Computed values

Sr incorporated on the Rb sublattice in ordered Rb₀.₈K₀.₂F (I4/m, #87) (1 in 12) was studied in r2SCAN, where its lattice constant a equals 8.890 Å, its c-axis lattice parameter equals 5.611 Å, its average distance from the impurity site to the 6 nearest atoms equals 2.453 Å and its volumetric strain based on volume per atom equals 2.308 %. Within LDA, a neutral Cu-on-Ni antisite in Cu₂NiSi (I4̄m2, #119) (32-atom cell) is found to have an electronic density of states near the Fermi level (within about 0.4 eV) of 0.398 states/eV per atom. Within r2SCAN, the (10-10) surface of NbMo2 (P-3m1) (7.8 Å film) is found to have a computed E_gap of 0.0 eV. Au incorporated on the Pt sublattice in CoO₂Pt (R3̄m, #166) (1 in 7) was studied in WC (remark: doubtful: it includes the strain energy of another functional's geometry), where its ΔE_sub equals 1.0 eV. A (112̄0)-oriented surface of AuPSr (P6₃/mmc, #194) (8.6 Å film) was studied in sX-LDA, where its computed lowest direct bandgap equals 0.681 eV. Within optB86b-vdW, Pt₂W (C2/m, #12) is found to have a computed E_gap of 0.0 eV. Within PBEsol+D3, a (100)-oriented surface of CdMg₂Se₅Zn₂ (I4̄m2, #119) (8.2 Å film) is found to have an E_vac − E_CBM of 3.7 eV. Within optPBE-vdW, Co₄FeMn₅ (P4/mmm, #123) (remark: doubtful: it includes the strain energy of another functional's geometry) is found to have an E_f of 0.0 eV per atom. Within HSE06, Y incorporated on the Bi sublattice in Bi₂O₂Te (I4/mmm, #139) (1 in 10) is found to have a ΔE_sub of -5.8 eV. Within PBEsol+D3(BJ), a (112̄0)-oriented surface of SSe₃TeZn₅ (R3m, #160) (8.0 Å film) (remark: doubtful: it includes the strain energy of another functional's geometry) is found to have a surface formation energy of 0.7 J/m2. Within HSE06, Cu incorporated on the Pd sublattice in B19 PdTi (Pmma, #51) (1 in 16) (remark: doubtful: the cells may differ in a second way, such as a distortion that only some of them made, so their differences needn't come from the stated change) is found to have an electronic density of states near the Fermi level (within about 0.4 eV) of 0.667 states/eV per atom. KO₄Se (P1̄, #2) was studied in HLE17, where its effective mass of electrons equals 2.58 mₑ. Within PBEsol, the (100) surface of InSb2Se (P-1) (8.0 Å film) is found to have a computed E_gap of 0.4 eV. The (100) surface of BaAg2Al2 (I4/mmm) (6.7 Å film) was studied in mBEEF, where its vacuum work function equals 3.1 eV. Within OFR2, Li incorporated on the Nb sublattice in AlNbRu₂ (Fm3̄m, #225) (1 in 8) is found to have an electronic density of states near the Fermi level (within about 0.4 eV) of 0.439 states/eV per atom. Within HSE06, a thin film exposing the (110) face of Al₃Pt₂Rh (about 8 Å thick, with Cu for the outermost Al) is found to have an electronic density of states near the Fermi level (within about 0.2 eV) of 0.267 states/eV per atom. Within r2SCAN+rVV10, a (010)-oriented surface of AlGa₂InO₆ (C2/c, #15) (9.0 Å film) is found to have an E_vac − E_CBM of 5.1 eV. Rh incorporated on the Co sublattice in L12-ordered CoPt₃ (1 in 8) was studied in r2SCAN+rVV10, where its electronic density of states near the Fermi level (within about 0.4 eV) equals 0.864 states/eV per atom, its spin polarization around the Fermi energy equals -15.40 % and its maximum atom-resolved spin moment equals 2.292 μB. Within r2SCAN, a thin film exposing the (100) face of AgHfNb (about 8 Å thick) is found to have an electronic density of states near the Fermi level (within about 0.2 eV) of 0.772 states/eV per atom. Hg₄SSe₆TeZn₄ (Pm, #6) was studied in HSE06, where its harmonic mean of the directional hole effective masses equals 0.173 mₑ and its energy relative to the composition-weighted average of Zn₂Hg₂SSe₃ and Zn₂Hg₂TeSe₃ in their R3m forms equals 1.050 meV/atom. Within BEEF-vdW, L12 NbRu3 (Pm-3m) is found to have an electronic density of states near the Fermi level (within about 0.4 eV) of 1.104 states/eV per atom. Within optB86b-vdW, Sb substituting for Mn in Y2ZnMnO6 (C2/m) (1 in 4) (remark: doubtful: it includes the strain energy of another functional's geometry) is found to have a ΔE_sub of 2.3 eV. Within r2SCAN, a neutral As-site vacancy in As₂CdSi (P4̄m2, #115) (32-atom cell) is found to have an electronic density of states near the Fermi level (within about 0.4 eV) of 0.189 states/eV per atom. Within GAM, a (112̄0)-oriented surface of LuS₂Tl (R3̄m, #166) (3.9 Å film) (remark: doubtful: it includes the strain energy of another functional's geometry) is found to have a surface formation energy of 0.4 J/m2. A sheet of AgP2BiSe6 (R-3) (1 layer) was studied in r2SCAN+D3(BJ) (remark: doubtful), where its harmonic mean of the directional hole effective masses equals 1.000 mₑ. EuGe₃Pd (I4mm, #107) was studied in SevenNet-0 (machine-learned potential), where its mean atomic volume equals 21 Å3/atom. Co₂Fe₄Mn (Fmm2, #42) was studied in r2SCAN, where its lattice constant a equals 2.820 Å, its b-axis length equals 4.011 Å and its c-axis lattice parameter equals 28.05 Å. Within rev-vdW-DF2, In2Te5 (Cmc21) (remark: doubtful) is found to have a harmonic mean of the directional hole effective masses of 0.355 mₑ. Within PBEsol, a neutral La-on-Pt antisite in La3Pt2Si4 (C2/m) (27-atom cell) is found to have an electronic density of states near the Fermi level (within about 0.4 eV) of 0.570 states/eV per atom. O₃PdRa₂ (Immm, #71) was studied in LDA, where its computed E_gap equals 0.0 eV. Within HSE06, Lu incorporated on the Mg sublattice in cubic MgO₂ (1 in 16) is found to have a computed maximum bandgap in the neighbourhood of the Fermi energy of 4.623 eV, a computed highest occupied to lowest unoccupied eigenvalue gap of 0.000 eV, a cell spin magnetic moment of 1 μB and a maximum atom-resolved spin moment of 0.076 μB. Experimentally, MgO2 (Pa-3) has an optical gap of 4.41 eV (nanostructure, UV-Vis absorption). Within HSE06, Cd incorporated on the In sublattice in Ga₃InP₃Sb (Pm, #6) (1 in 4) is found to have a computed maximum bandgap in the neighbourhood of the Fermi energy of 0.429 eV and a computed highest occupied to lowest unoccupied eigenvalue gap of 0.000 eV.